Within GAM, KOsBr6 (R-3m, rhombohedral) (at 1 GPa) is found to have a volume per atom of 35 Å³/atom.
Mg2CdS2Te (Cmc2_1, orthorhombic) (+3% biaxial strain in the (001) plane) was studied in PBEsol, where its volume per atom equals 27 Å³/atom.
Cd4Be3S6Se (R3m, rhombohedral) was studied in PBEsol, where its volume per atom equals 20 Å³/atom.
Ge2SSe (P4/mmm, tetragonal) was studied in PBEsol, where its volume per atom equals 20 Å³/atom.
Within MACE-MPA-0 (machine-learned potential), KAgO2 (Pmmm, orthorhombic) is found to have a volume per atom of 17 Å³/atom.
Within r2SCAN+SOC, Ti5WCo4 (P4/mmm, tetragonal) (at 4 GPa) is found to have a volume per atom of 13 Å³/atom.
Within PBEsol, V5Cr3 (P4/mmm, tetragonal) is found to have a volume per atom of 12 Å³/atom.
Cr3GaC2 (P6_3/mmc, hexagonal) was studied in HSE06 (remark: doubtful), where its volume per atom equals 11 Å³/atom.
LaLiIn5 (P4/mmm) was studied in r2SCAN+SOC, where its volume per atom equals 25 Å³/atom.
Within EAM (force field), Mg2Ni (Fm-3m, cubic) is found to have a volume per atom of 22 Å³/atom. In the lab, Mg2Ni (P6222) shows a volume of 17.17 Å³/atom (diffraction).
Within r2SCAN, HgZn3SeTe3 (Amm2, orthorhombic) is found to have a volume per atom of 29 Å³/atom.
Within MACE-MPA-0 (machine-learned potential), LuHfIn (P4/nmm) is found to have a volume per atom of 25 Å³/atom.
SrCaTiO4 (Cmcm, orthorhombic) was studied in rigid-ion Morse (force field), where its volume per atom equals 13 Å³/atom.
Within MACE-MPA-0 (machine-learned potential), Hf2AlO (P6_3/mmc, hexagonal) is found to have a volume per atom of 16 Å³/atom.
In3Ga2P2Bi3 (R3m, rhombohedral) was studied in r2SCAN, where its volume per atom equals 31 Å³/atom.
Within Vashishta (force field), silica (P6_322, hexagonal) (-2.4% uniaxial strain along [11-20]) is found to have a volume per atom of 15 Å³/atom. As measured, unstrained SiO2 (P3121) has a volume of 12.58 Å³/atom (diffraction).
SnZn3 (Pm-3m) was studied in OFR2, where its volume per atom equals 17 Å³/atom.
Within PET-OMat-S (machine-learned potential), Ti3Sn (Pm-3m, cubic) is found to have a volume per atom of 18 Å³/atom.
Within HSE06, BaSiH6 (Fm-3m, cubic) is found to have a volume per atom of 17 Å³/atom.
In4GeSb2Te (I-42m, tetragonal) was studied in SG4, where its volume per atom equals 33 Å³/atom.
Ti2Mn2Co2AlGe (P-4m2, tetragonal) was studied in PBEsol, where its volume per atom equals 12 Å³/atom.
Within LDA, HfNiSi3 (Cmmm, orthorhombic) is found to have a volume per atom of 14 Å³/atom.
Within PBEsol, HfNb2MoC4 (C2/m, monoclinic) is found to have a volume per atom of 11 Å³/atom.
Within SevenNet-l3i5 (machine-learned potential), BaCeFe2O6 (P4/mmm, tetragonal) is found to have a volume per atom of 12 Å³/atom.
Within rev-vdW-DF2, VSn3Se8 (P-3m1) is found to have a volume per atom of 24 Å³/atom.
CrIr3 (Pm-3m) was studied in LDA, where its volume per atom equals 13 Å³/atom.
Mn3NP (Cmcm, orthorhombic) (no spin) was studied in r2SCAN, where its volume per atom equals 10 Å³/atom.
TiNbPd8 (P4/m) (at 2 GPa) was studied in r2SCAN, where its volume per atom equals 15 Å³/atom.
Within PBEsol, NaLi2AgI4 (I-42m) is found to have a volume per atom of 35 Å³/atom.
Within r2SCAN, Ti2P2O9 (P2_1/c, monoclinic) is found to have a volume per atom of 15 Å³/atom. When Ti2P2O9 (P-1) is measured, the volume is 14.88 Å³/atom (diffraction).
Within PBEsol, monoclinic barium bismuthate (C2/m, monoclinic) (at 3 GPa) is found to have a volume per atom of 16 Å³/atom. Experimentally, BaBiO3 (C2/m) at ambient pressure has a volume of 16.42 Å³/atom (diffraction).
Within EAM (force field), Co2Cu2Ni (P-1, triclinic) (P-1 order with 61% unlike pairs) is found to have a volume per atom of 11 Å³/atom.